{"formula": "TlIn2P3", "sg": "I-4m2", "xc": "LDA", "remark": "without LO-TO splitting", "highest zone-center phonon frequency [cm⁻¹]": 322}
{"formula": "GeSi5", "sg": "P3m1", "case": "at 4 GPa", "xc": "Tersoff (force field)", "remark": "without LO-TO splitting", "highest zone-center phonon frequency [cm⁻¹]": 554}
{"formula": "tetragonal Pd-Cu-Ir compound PdCuIr4", "sg": "P4/mmm", "xc": "MACE-MPA-0 (machine-learned potential)", "remark": "without LO-TO splitting", "highest zone-center phonon frequency [cm⁻¹]": 233}
{"formula": "RbN2", "sg": "I4/mmm", "case": "-1.5% biaxial strain in the (100) plane", "xc": "PBEsol", "remark": "without LO-TO splitting", "highest zone-center phonon frequency [cm⁻¹]": 1975}
{"formula": "rhombohedral ZnK4PAs", "sg": "R3m", "xc": "PET-OMAD-S (machine-learned potential)", "remark": "without LO-TO splitting", "highest zone-center phonon frequency [cm⁻¹]": 397}
{"formula": "cubic Li-Au-Ga compound Li2AuGa", "sg": "F-43m", "xc": "PBEsol", "remark": "without LO-TO splitting", "highest zone-center phonon frequency [cm⁻¹]": 401}
{"formula": "tetragonal YSc4N5 (yttrium scandium nitride)", "sg": "I4/m", "case": "biaxially strained by -1% in the (110) plane", "xc": "PBEsol", "remark": "without LO-TO splitting", "highest zone-center phonon frequency [cm⁻¹]": 574}
{"formula": "BeCdSi2P4", "sg": "I-4", "xc": "PET-OMat-S (machine-learned potential)", "remark": "without LO-TO splitting", "highest zone-center phonon frequency [cm⁻¹]": 517}
{"formula": "Hg6ZnSeTe6", "sg": "R3m", "xc": "Stillinger-Weber (force field)", "remark": "without LO-TO splitting", "highest zone-center phonon frequency [cm⁻¹]": 277}
{"formula": "wurtzite InN", "sg": "P63mc", "case": "-0.75% biaxial strain in the (11-20) plane", "xc": "PBEsol", "remark": "without LO-TO splitting", "highest zone-center phonon frequency [cm⁻¹]": 566, "expt.": "InN (F-43m): highest zone-centre phonon = 457 cm⁻¹ (film, Raman scattering)"}
{"formula": "Te-I", "case": "biaxially strained by -0.8% in the (0001) plane", "xc": "PET-MAD-S 1.6+D3(BJ) (machine-learned potential)", "remark": "without LO-TO splitting", "highest zone-center phonon frequency [cm⁻¹]": 135, "expt.": "unstrained Te (P3221): highest zone-centre phonon = 141 cm⁻¹ (Raman at room temperature)"}
{"formula": "tetragonal Ba2HfPbO6 (barium hafnium lead oxide)", "sg": "P4/mmm", "case": "under biaxial strain of +3% in the (001) plane, other dimensions fixed", "xc": "PET-MAD-S 1.6+D3(BJ) (machine-learned potential)", "remark": "without LO-TO splitting", "highest zone-center phonon frequency [cm⁻¹]": 706}